First-principles data

Task: estimate the r2SCAN result for Ba2PdO2F2 (space group I4/mmm, no. 139).
Answer: magnetic moment per atom 0.02 Bohr magnetons per atom

Q: What does r2SCAN+U give for MnPa2O6 (space group C2/c, no. 15)?
A: The maximum local magnetic moment is 4.31 Bohr magnetons, the volume magnetization μ0M is 0.00 T and the energy by which FM order is favored over the best competing order is -2.2 meV per magnetic atom.

Q: What does HSEsol give for Cs2CuSb (space group Cmcm, no. 63)?
A: The calculated minimum direct energy gap is 1.91 eV, the calculated Eg^SOC is 1.82 eV, the density is 4.81 g/cc and the E_compound − E_competing phases is -11 meV atom⁻¹.

Task: estimate the r2SCAN+U result for CoF3 (cobalt trifluoride) (space group C2/m, no. 12).
Answer: density 3.79 g/cc and E_compound − E_competing phases 7 meV atom⁻¹
As measured, CoF3 (hexagonal, R-3c) has a density of 3.88 g/cm³.

Q: What does HSE06 give for LaOF (space group P42/mmc)?
A: The volume per atom is 15.7 Å^3/atom.
As measured, LaOF (R-3m) has a volume of 15.96 Å³/atom (diffraction).

Q: What does r2SCAN give for Bi2NiTiO6 (space group Pc)?
A: The ΔHf is -1.88 eV/atom.

Task: estimate the r2SCAN+rVV10 result for OsO2F (space group Cc).
Answer: calculated Eg 0.20 eV

Q: What does r2SCANh give for NaYPb (space group F-43m)?
A: The calculated minimum direct energy gap is 1.30 eV and the density is 5.47 g/cc.

Task: estimate the r2SCAN result for YIrPtSnSi (space group P4/nmm, no. 129).
Answer: volume per atom 18.7 Å^3/atom

Q: What does r2SCAN give for K3OCl (space group R-3c, no. 167)?
A: The volume per atom is 26.8 Å^3/atom.

Task: estimate the a learned potential, on a structure that the potential relaxed and DFT didn't result for Cs14Cu11O13 (space group C2, no. 5).
Answer: equilibrium volume V0 from ML force field relaxation only (no DFT relaxation) 26.59 Å^3/atom, energy of formation ΔEf from a machine-learned interatomic potential at the geometry optimized with that potential rather than DFT -1.109 eV/atom and ΔE_MLIP vs. competing phases (MLIP-relaxed, not DFT-relaxed) 44 meV atom⁻¹

Task: estimate the r2SCAN0 result for Ba2MgCl6 (space group Fm-3m, no. 225).
Answer: calculated minimum direct energy gap 6.60 eV, density 3.73 g/cc and E_compound − E_competing phases 67 meV atom⁻¹

Q: What does PBE give for LaZn4 (space group Cmcm, no. 63)?
A: The calculated Eg is 0.00 eV.

Task: estimate the HSE06 result for RaTe2 (space group I4/mcm).
Answer: calculated minimum direct energy gap 1.91 eV

Task: estimate the HSEsol result for CdAl2Se4 (cadmium aluminum selenide) (space group Pc, no. 7).
Answer: calculated Eg 3.04 eV
Experimentally, CdAl2Se4 (I-4) has a band gap of 3.08 eV (13 K, optical energy gap).

Task: estimate the HSE06 result for BaBr2·2H2O (space group C2/c, no. 15).
Answer: calculated minimum direct energy gap 5.72 eV

Task: estimate the DD-RSH-CAM with spin-orbit coupling result for MgZn2S3 (space group Imm2, no. 44).
Answer: calculated Eg 4.50 eV

Q: What does r2SCAN+U give for Ni3O4 (space group I4/mmm, no. 139)?
A: The ΔHf is -0.88 eV/atom.

Q: What does r2SCAN+U give for Mg2HfO4 (space group Fd-3m, no. 227)?
A: The magnetic moment per atom is 0.00 Bohr magnetons per atom.

Task: estimate the r2SCAN linear response result for HgIr2O6 (space group C2/m, no. 12).
Answer: linear-response magnon bandwidth W 352 meV, Weiss constant θ from linear-response Jij 110 K and magnon velocity vm calculated by the linear-response method 51.6 km s⁻¹

Task: estimate the r2SCAN result for Na3LaMg6As6 (space group R-3, no. 148).
Answer: density 3.60 g/cc and cohesion energy 3.06 eV/atom

Q: What does r2SCAN+U give for Ca3Mn4Sc2O11 (space group Cm, no. 8)?
A: The ΔHf is -2.83 eV/atom.

Task: estimate the r2SCAN+rVV10 result for RbBaBi (space group Pnma, no. 62).
Answer: volume per atom 44.5 Å^3/atom

Task: estimate the DD-RSH-CAM with spin-orbit coupling result for BaSiF6 (barium hexafluorosilicate) (space group F-43m, no. 216).
Answer: calculated Eg 14.92 eV